γ-AlTi
functional: DFT-LDA
density of electronic states g(E) within roughly 0.2 eV on either side of the Fermi level: 0.909 states/eV per atom
average Fermi velocity: 3.699 10⁵ m/s
intraband plasma frequency ω_p (isotropic average): 4.924 eV
free-carrier plasma energy in the ab plane: 5.121 eV
ω_p ∥ c: 4.506 eV
directionally averaged resistivity–mean free path product: 8.594 10⁻¹⁶ Ω m²

D022 Al3Ti, pressurized to 3 GPa
functional: r2SCAN meta-GGA
density of electronic states g(E) within roughly 0.2 eV on either side of the Fermi level: 0.396 states/eV per atom
average Fermi velocity: 5.044 10⁵ m/s

AlCu [P-6m2]
functional: DFT (PBE)
density of electronic states g(E) within roughly 0.2 eV on either side of the Fermi level: 0.240 states/eV per atom
average Fermi velocity: 8.674 10⁵ m/s
intraband plasma frequency ω_p (isotropic average): 6.382 eV
free-carrier plasma energy in the ab plane: 6.356 eV
ω_p ∥ c: 6.432 eV
directionally averaged resistivity–mean free path product: 12.25 10⁻¹⁶ Ω m²

AuLi2Sn [F-43m], pressurized to 8 GPa
functional: DFT-LDA
density of electronic states g(E) within roughly 0.2 eV on either side of the Fermi level: 0.223 states/eV per atom
average Fermi velocity: 11.36 10⁵ m/s

K [Im-3m], +2% uniaxial strain along [110], other dimensions held
functional: DFT (PBE)
density of electronic states g(E) within roughly 0.2 eV on either side of the Fermi level: 0.742 states/eV per atom
average Fermi velocity: 8.340 10⁵ m/s

D022 VAl3 [I4/mmm], +4.5% uniaxial strain along [110]
functional: r²SCAN+D3(BJ)-ATM
remark: doubtful
density of electronic states g(E) within roughly 0.2 eV on either side of the Fermi level: 0.167 states/eV per atom

gray antimony (Sb), pressurized to 0.5 GPa
functional: DFT (PBEsol)
remark: doubtful
density of electronic states g(E) within roughly 0.2 eV on either side of the Fermi level: 0.074 states/eV per atom
intraband plasma frequency ω_p (isotropic average): 2.563 eV
directionally averaged resistivity–mean free path product: 70.32 10⁻¹⁶ Ω m²
in-plane ρ_0 × λ (⊥ c): 59.33 10⁻¹⁶ Ω m²
product of resistivity and electron mean free path along the c direction: 111.7 10⁻¹⁶ Ω m²

hexagonal close-packed La
functional: DFT (PBEsol)
remark: doubtful
density of electronic states g(E) within roughly 0.2 eV on either side of the Fermi level: 1.775 states/eV per atom
average Fermi velocity: 3.356 10⁵ m/s

MoSb [P-6m2]
functional: PW91
density of electronic states g(E) within roughly 0.2 eV on either side of the Fermi level: 0.471 states/eV per atom
average Fermi velocity: 5.342 10⁵ m/s

beta-Sn [I41/amd], +1.5% biaxial strain in the (001) plane
functional: DFT-LDA
density of electronic states g(E) within roughly 0.2 eV on either side of the Fermi level: 0.486 states/eV per atom
average Fermi velocity: 12.67 10⁵ m/s

rock-salt HfN [Fm-3m], at 4.5 GPa
functional: r2SCAN meta-GGA
density of electronic states g(E) within roughly 0.2 eV on either side of the Fermi level: 0.294 states/eV per atom
average Fermi velocity: 11.22 10⁵ m/s
intraband plasma frequency ω_p (isotropic average): 9.454 eV
directionally averaged resistivity–mean free path product: 6.513 10⁻¹⁶ Ω m²
expt.: HfN (Fm-3m): plasma energy = 7.3 eV (film, 295 K, Drude-Lorentz fit to published optical spectra)

Mo [Im-3m], pressurized to 10 GPa
functional: DFT (PBE)
density of electronic states g(E) within roughly 0.2 eV on either side of the Fermi level: 0.610 states/eV per atom
average Fermi velocity: 8.131 10⁵ m/s

WC-type CMo
functional: DFT (PBEsol)
density of electronic states g(E) within roughly 0.2 eV on either side of the Fermi level: 0.212 states/eV per atom
average Fermi velocity: 5.659 10⁵ m/s
intraband plasma frequency ω_p (isotropic average): 4.296 eV
free-carrier plasma energy in the ab plane: 4.458 eV
ω_p ∥ c: 3.951 eV
directionally averaged resistivity–mean free path product: 16.08 10⁻¹⁶ Ω m²

LiRhAl2 [Fm-3m], on the lattice of LiRhGa2
functional: LDA (VWN)
density of electronic states g(E) within roughly 0.2 eV on either side of the Fermi level: 0.367 states/eV per atom
average Fermi velocity: 8.127 10⁵ m/s

B2 LaMg, [001] axis strained by +2%, remaining dimensions unchanged
functional: DFT (PBEsol)
density of electronic states g(E) within roughly 0.2 eV on either side of the Fermi level: 1.015 states/eV per atom
average Fermi velocity: 3.595 10⁵ m/s
intraband plasma frequency ω_p (isotropic average): 3.715 eV
free-carrier plasma energy in the ab plane: 3.687 eV
ω_p ∥ c: 3.769 eV
directionally averaged resistivity–mean free path product: 14.70 10⁻¹⁶ Ω m²

ordered Ta0.5Nb0.5C [P-6m2]
functional: DFT-LDA
density of electronic states g(E) within roughly 0.2 eV on either side of the Fermi level: 0.788 states/eV per atom
average Fermi velocity: 3.672 10⁵ m/s

Al5Co [P2/m]
functional: DFT (PBEsol)
density of electronic states g(E) within roughly 0.2 eV on either side of the Fermi level: 0.358 states/eV per atom
shear modulus (VRH average): 61.70 GPa
Hill-averaged Young's modulus: 156.3 GPa
intraband plasma frequency ω_p (isotropic average): 5.186 eV
directionally averaged resistivity–mean free path product: 13.43 10⁻¹⁶ Ω m²
Hill-averaged Poisson ratio: 0.267

α-Ti, pressurized to 9 GPa
functional: DFT (PBEsol)
density of electronic states g(E) within roughly 0.2 eV on either side of the Fermi level: 0.999 states/eV per atom
average Fermi velocity: 2.678 10⁵ m/s
intraband plasma frequency ω_p (isotropic average): 4.167 eV
free-carrier plasma energy in the ab plane: 4.111 eV
ω_p ∥ c: 4.277 eV
directionally averaged resistivity–mean free path product: 10.81 10⁻¹⁶ Ω m²
expt.: Ti (P63/mmc) at ambient pressure: plasma energy = 2.52 eV (Drude fit by eye to infrared optical constants)

W2N [I41/amd], on the lattice of Ti2N
functional: WC
density of electronic states g(E) within roughly 0.2 eV on either side of the Fermi level: 0.722 states/eV per atom

Pt2Sc [Fd-3m], with the lattice vectors of ScNi2
functional: r2SCAN meta-GGA
density of electronic states g(E) within roughly 0.2 eV on either side of the Fermi level: 0.701 states/eV per atom

β-B2Mo, (0001) plane strained biaxially by +1.5%, remaining dimensions unchanged
functional: DFT (PBEsol)
density of electronic states g(E) within roughly 0.2 eV on either side of the Fermi level: 0.314 states/eV per atom
intraband plasma frequency ω_p (isotropic average): 6.032 eV
free-carrier plasma energy in the ab plane: 5.363 eV
ω_p ∥ c: 7.185 eV
directionally averaged resistivity–mean free path product: 9.156 10⁻¹⁶ Ω m²
in-plane ρ_0 × λ (⊥ c): 10.80 10⁻¹⁶ Ω m²

CaPd2Si2 [I4/mmm]
functional: DFT-LDA
density of electronic states g(E) within roughly 0.2 eV on either side of the Fermi level: 0.517 states/eV per atom

CuAl5 [P4/mmm]
functional: revTPSS
density of electronic states g(E) within roughly 0.2 eV on either side of the Fermi level: 0.397 states/eV per atom

Ni3CuIn2 [P-6m2]
functional: DFT (PBEsol)
density of electronic states g(E) within roughly 0.2 eV on either side of the Fermi level: 0.489 states/eV per atom
shear modulus (VRH average): 56.13 GPa
Hill-averaged Young's modulus: 146.9 GPa
second-order elastic constant C11: 217.9 GPa
second-order elastic constant C12: 97.72 GPa
second-order elastic constant C13: 75.05 GPa